Computed values

PBEsol predicts that Al6CuNi4Pt in Pm (+0.5% [010] uniaxial strain) has a maximum first-shell bond length around nickel of 2.935 Å and a mean ε_trans of -0.202 %. HSE06@PBE gives a freestanding sheet of ordered BiSbS0.5Te2.5 a theoretical band gap of 1.13 eV. PBEsol gives delta-AuSn in P63/mmc a density of electronic states g(E) within roughly 0.2 eV on either side of the Fermi level of 0.317 states/eV per atom, a Fermi velocity averaged over the Fermi surface of 11.41 10⁵ m/s, an intraband plasma frequency ωp (isotropic average) of 7.387 eV, a free-carrier plasma energy in the ab plane of 7.614 eV, a c-axis unscreened plasma energy of 6.910 eV and a ρ0λ averaged over transport directions of 10.84 10⁻¹⁶ Ω m². PBE gives Ca2PI in R-3m (+1.2% uniaxial strain along [11-20]) a theoretical smallest direct gap of 1.935 eV. PET-OMat-S (machine-learned potential) predicts that ordered GaP0.75As0.25 in Cm has an atomic volume of 21.6 A^3/atom. PET-OMat-S (machine-learned potential) gives SiSn in Cm a lowest zone-center optical phonon frequency (negative if imaginary) of 31.91 cm^-1. PBEsol predicts that smithsonite (ZnCO3) in R-3c ((10-10)-plane biaxial strain: -3%) has an atomic volume of 9.0 A^3/atom. When unstrained ZnCO3 (R-3c) is measured, the volume is 9.39 Å³/atom (diffraction). PET-OMAD-S (machine-learned potential) gives theta-Al2O3 in C2/m (-1% [001] uniaxial strain) a strain-induced change in total energy of 0.876 meV atom⁻¹ and a tension-positive uniaxial stress of -3.017 GPa. PET-OMat-S (machine-learned potential) predicts that VNbSi2 in Cmmm has an atomic volume of 14.6 A^3/atom. RPBE predicts that Ta2S5 in Pmmn has a me* of 1.04 m₀. PBE gives a freestanding sheet of BiSbS3 (-0.8% in-plane biaxial strain) (remark: doubtful) an electron affinity of 5.23 eV. PBEsol predicts that ordered GaP0.2As0.8 in I-4m2 (fixed Al5PAs4 cell) has an average nearest-neighbour interatomic distance of 2.436 Å and a Ga-site bond length averaged over the 4 nearest neighbours of 2.442 Å. EAM (force field) predicts that L12 FePt3 (remark: not the ground state) has a lowest zone-center optical phonon frequency (negative if imaginary) of 105.3 cm^-1. PBEsol gives ordered Sc0.5In0.5N in R-3m ((0001)-plane biaxial strain: -1%) a strain component in the direction normal to (0001) of 0.573 %. GW (G0W0@PBE) gives Fe3RuC4 in R3 a theoretical band gap of 0.35 eV. PET-OMat-S (machine-learned potential) gives NiIrGeSi in Pm an atomic volume of 14.3 A^3/atom. PBEsol predicts that ordered Mg0.25Cd0.25Zn0.5Te in Pm has a Te-site bond length averaged over the 4 nearest neighbours of 2.718 Å. PBEsol+D3 gives Na3SI in Pm-3m (relaxed from Pm-3m) a theoretical smallest direct gap of 2.542 eV. HSE06 predicts that CuP2 in P2_1/c (+2.25% [010]/[001] shear strain) has a theoretical smallest direct gap of 1.575 eV. HSE06@PBE predicts that GeSiO4 in Cm (-3% biaxial strain in the (100) plane) has a theoretical smallest direct gap of 6.316 eV. PBEsol predicts that ordered Ge0.25Sn0.75O2 in C2/m has a theoretical smallest direct gap of 0.880 eV. LDA predicts that SnSi7C8 in Pm has an atomic volume of 10.7 A^3/atom. PET-OMat-S (machine-learned potential) gives zincblende GaSb an atomic volume of 30.0 A^3/atom. PBE predicts that Mo2Hf in Fd-3m has a lowest zone-center optical phonon frequency (negative if imaginary) of 138.1 cm^-1.